Simulation summary

crystal; symmetry; system; experiment; theory; remark; result
InBNP; R3m; -; -; SevenNet-l3i5+D3(BJ) (machine-learned potential); -; formation energy per atom -0.3 eV atom⁻¹
FeCr2Ti2Sb2; I4/m; -; -; DFT (PBE); -; average volume per atom 17 A^3/atom
TiHfSrBaO6; F-43m; biaxial ε_∥ = +2.4%, (110) plane; -; PET-OMat-S (machine-learned potential); -; average volume per atom 14 A^3/atom
WO3; P4/nmm; -; volume = 13.83 Å³/atom (diffraction); r2SCAN meta-GGA; -; average volume per atom 14 A^3/atom
Al3TiN4; P-43m; -; -; SevenNet-l3i5 (machine-learned potential); -; "longitudinal sound velocity v_l (polycrystalline) 8.512 km s⁻¹; transverse sound velocity v_t of the polycrystalline aggregate 4.563 km s⁻¹; Debye temperature derived from elastic moduli 678.2 K"
L12-ordered CuAu3; -; +2% [001] uniaxial strain, lateral dimensions fixed; -; PET-OMAD-S (machine-learned potential); -; softest optical mode frequency at q = 0 (negative if unstable) 79.61 cm⁻¹
niobium phosphide; P-6m2; -; -; revPBE; -; "DOS within ~0.2 eV of E_F 0.276 states/eV per atom; Fermi velocity averaged over the Fermi surface 2.992 10⁵ m/s"
HfTaSe4; -; sheet, +1% biaxial strain in its plane; -; DFT-LDA; -; DOS within ~0.2 eV of E_F 0.383 states/eV per atom
cobalt; Fm-3m; -; "Young's modulus = 199.7 GPa (β (fcc), 298 K), C11 = 225 GPa (298 K); Co (P63/mmc): shear modulus = 79 GPa"; DFT (PBEsol); -; "DOS within ~0.2 eV of E_F 1.142 states/eV per atom; Fermi velocity averaged over the Fermi surface 3.742 10⁵ m/s; spin polarization near E_F -73.81 %; modulus of rigidity (Hill average) 113.9 GPa; Hill-averaged Young's modulus 294.5 GPa; elastic stiffness constant C11 326.5 GPa"
Pd4SiGe3; Pm; -; -; DFT (PBE); -; average volume per atom 16 A^3/atom
Ca3TiMn2O9; P-3m1; -; -; PBE+U; -; net spin moment 0.0 Bohr magnetons per atom
Ca2RuH6; Fm-3m; -; -; MACE-MPA-0 (machine-learned potential); -; "modulus of rigidity (Hill average) 39.88 GPa; Hill-averaged Young's modulus 95.88 GPa; elastic stiffness constant C11 110.6 GPa; elastic stiffness constant C12 25.18 GPa; elastic stiffness constant C44 38.09 GPa; Poisson's ratio ν_H in the Hill approximation 0.202"
AlGaSb2; Cm; -; -; DFT-LDA; doubtful: the gap is so narrow that the bands may be inverted; electron effective mass m* 0.07 m_e
Cu2CaSrO4; P4/mmm; -; -; PW91; doubtful: it includes the strain energy of another functional's geometry; formation energy per atom -1.8 eV atom⁻¹
BiSbSe3; -; nanosheet, in-plane ε_xx = ε_yy = -2%; -; DFT-LDA; doubtful; EA 4.7 eV
mawbyite (H2PbFe2As2O10); -; -; -; LAK; -; net spin moment 0.6 Bohr magnetons per atom